rutile SnO₂ (P4₂/mnm, no. 136); PBE+D3; atomic volume 13 Å^3/atom [observed: volume = 11.92 Å³/atom (diffraction)]
Ru2PtNi (Pmmm); DFT (r2SCAN); atomic volume 13 Å^3/atom